DFT results

Pt4AlGa3Ge4 in P-43m, uniaxial [001] strain of -2%
functional: DFT (PBEsol)
remark: without LO-TO splitting
highest-frequency Γ mode without LO–TO splitting: 285 cm⁻¹

MgCaO2 in R-3m, constrained to the MgCdO2 lattice
functional: LDA+U
remark: without LO-TO splitting
highest-frequency Γ mode without LO–TO splitting: 542 cm⁻¹

monoclinic Y2O3 in C2/m
functional: SevenNet-0+D3(BJ) (machine-learned potential)
remark: without LO-TO splitting
highest-frequency Γ mode without LO–TO splitting: 596 cm⁻¹
experiment: Y2O3 (Ia-3): highest zone-centre phonon 592 cm⁻¹ (powder, Raman)

Ca3SnS4 in P4/mmm
functional: PET-OMat-S (machine-learned potential)
remark: without LO-TO splitting
highest-frequency Γ mode without LO–TO splitting: 264 cm⁻¹

FeZn in Pm-3m
functional: r2SCAN meta-GGA
remark: without LO-TO splitting
highest-frequency Γ mode without LO–TO splitting: 249 cm⁻¹

Sb3GaN4 in P3m1
functional: MACE-MPA-0 (machine-learned potential)
remark: without LO-TO splitting
highest-frequency Γ mode without LO–TO splitting: 607 cm⁻¹

Lu2InGe in Amm2
functional: DFT (PBEsol)
remark: without LO-TO splitting
highest-frequency Γ mode without LO–TO splitting: 189 cm⁻¹

VPSe in Immm
functional: r2SCAN meta-GGA
remark: doubtful; without LO-TO splitting
highest-frequency Γ mode without LO–TO splitting: 384 cm⁻¹

Au2In3Ag in R3m
functional: PET-OMAD-S (machine-learned potential)
remark: without LO-TO splitting
highest-frequency Γ mode without LO–TO splitting: 149 cm⁻¹

Mg3GeS4 in I-42m
functional: SevenNet-0 (machine-learned potential)
remark: without LO-TO splitting
highest-frequency Γ mode without LO–TO splitting: 292 cm⁻¹

MgFeNi2C in P4/mmm, uniaxial [100] strain of -1.5%
functional: MACE-MPA-0 (machine-learned potential)
remark: without LO-TO splitting
highest-frequency Γ mode without LO–TO splitting: 529 cm⁻¹

LaTiRh2Zn in I-4m2, constrained to the LaTiPt2Zn lattice
functional: HSE06 hybrid DFT
remark: without LO-TO splitting
highest-frequency Γ mode without LO–TO splitting: 230 cm⁻¹

YSc5AlN7 in R3m, uniaxial [1-100] strain of -1%
functional: r2SCAN meta-GGA
remark: without LO-TO splitting
highest-frequency Γ mode without LO–TO splitting: 695 cm⁻¹

ordered Ga0.2Sc0.8N in I4/m
functional: r2SCAN meta-GGA
remark: without LO-TO splitting
highest-frequency Γ mode without LO–TO splitting: 585 cm⁻¹

RaAl2Br6 in R3
functional: rVV10
remark: without LO-TO splitting
highest-frequency Γ mode without LO–TO splitting: 437 cm⁻¹

MgPt3Se8 in R-3m
functional: HSE06+D3(BJ)
remark: without LO-TO splitting
highest-frequency Γ mode without LO–TO splitting: 288 cm⁻¹

brownmillerite Sr2In2O5 in Ima2, uniaxial [100] strain of -1.6%
functional: DFT (PBEsol)
remark: without LO-TO splitting
highest-frequency Γ mode without LO–TO splitting: 653 cm⁻¹

Ba2PdGa in R3m
functional: SevenNet-l3i5 (machine-learned potential)
remark: without LO-TO splitting
highest-frequency Γ mode without LO–TO splitting: 131 cm⁻¹

MnFeAl2 in P4/mmm
functional: MACE-MPA-0 (machine-learned potential)
remark: without LO-TO splitting
highest-frequency Γ mode without LO–TO splitting: 314 cm⁻¹

BaCdPt2In in F222
functional: DFT (PBEsol)
remark: doubtful: it relaxed to a cell whose proportions differ from the given one's by over 8%; without LO-TO splitting
highest-frequency Γ mode without LO–TO splitting: 146 cm⁻¹

Al5N2P2Sb in R3m, uniaxial [11-20] strain of +1.5%
functional: r2SCAN meta-GGA
remark: without LO-TO splitting
highest-frequency Γ mode without LO–TO splitting: 724 cm⁻¹

PbVO2H in P4/mmm
functional: BLYP
remark: not the ground state; without LO-TO splitting
highest-frequency Γ mode without LO–TO splitting: 937 cm⁻¹

Cd3S2Se in Cmc21
functional: r2SCAN meta-GGA
remark: without LO-TO splitting
highest-frequency Γ mode without LO–TO splitting: 285 cm⁻¹

BeCd5Se2Te4 in P3m1
functional: PET-OMat-S (machine-learned potential)
remark: without LO-TO splitting
highest-frequency Γ mode without LO–TO splitting: 443 cm⁻¹